How well do first-principles methods describe Ca2Ru2O7 (Fd-3m)?

Lattice constant a: calculated: DFT-r2SCAN 10.18 Å | experiment: 10.197 Å (cubic pyrochlore, single crystal, 300 K, single-crystal X-ray diffraction)